Computed values

r²SCAN predicts that LiPd2Al (I4/mmm) has a V/N of 13.4 Å³/atom. r²SCAN+U+rVV10 gives Fe12SiO(OH)26 (Cm) a V/N of 11.0 Å³/atom. r²SCANh gives ScBe₃N₃ (P6₃/mmc) a V/N of 8.1 Å³/atom. r²SCAN gives Ti₂Sc₂C₃ (C2/m) a V/N of 13.4 Å³/atom. r²SCAN gives Al₂RhLi (Fm-3m) a V/N of 13.5 Å³/atom. In the lab, it shows a volume of 13.35 Å³/atom (diffraction). r²SCAN gives LiBiSe2 (Fd-3m) a V/N of 24.4 Å³/atom. r²SCAN gives BaO (Cmcm) a V/N of 22.1 Å³/atom. HSE predicts that GdNaRb₂H₆ (Fm-3m) has a V/N of 19.0 Å³/atom. GGA-PBEsol gives KAlSi3O8 (P-1) a V/N of 14.1 Å³/atom. r²SCAN+rVV10 predicts that VNa₃Se₄ (Pnma) has a V/N of 25.0 Å³/atom. r²SCAN+rVV10 gives Sn₅Zn₁₂Si₇N₂₄ (P1) a V/N of 11.4 Å³/atom. r²SCAN+rVV10 gives V₂LiTe₃ (P6₃22) a V/N of 22.5 Å³/atom. r²SCAN predicts that TaZr₃C₄ (Cmmm) has a V/N of 12.5 Å³/atom. r²SCAN predicts that NbTi₄ZrRbSi₁₀As₂ (Imm2) has a V/N of 16.7 Å³/atom. r²SCAN predicts that Al₄W (Cm) has a V/N of 15.8 Å³/atom. HSE gives NbBi₃O₇ (C222₁) a V/N of 14.8 Å³/atom. r²SCAN gives Cd₇Ca₈As₆Se₆ (Cm) a V/N of 25.0 Å³/atom. r²SCAN+rVV10 predicts that CsTaO3 (P21/c) has a V/N of 18.6 Å³/atom. GGA-PBEsol gives Hf₈BC₃N₄ (R-3m) a V/N of 12.0 Å³/atom. r²SCAN+rVV10 gives HgBi₂S₄ (C2/m) a V/N of 28.6 Å³/atom. r²SCAN+rVV10 predicts that AlSiS3 (R-3) has a V/N of 19.3 Å³/atom. r²SCAN predicts that PdRb₂GeO₄ (P-1) has a V/N of 17.2 Å³/atom. r²SCAN+rVV10 predicts that PbSn2GeTe4 (R3m) has a V/N of 31.2 Å³/atom. SCAN predicts that SrAs₂O₆ (P-31m) has a V/N of 12.4 Å³/atom.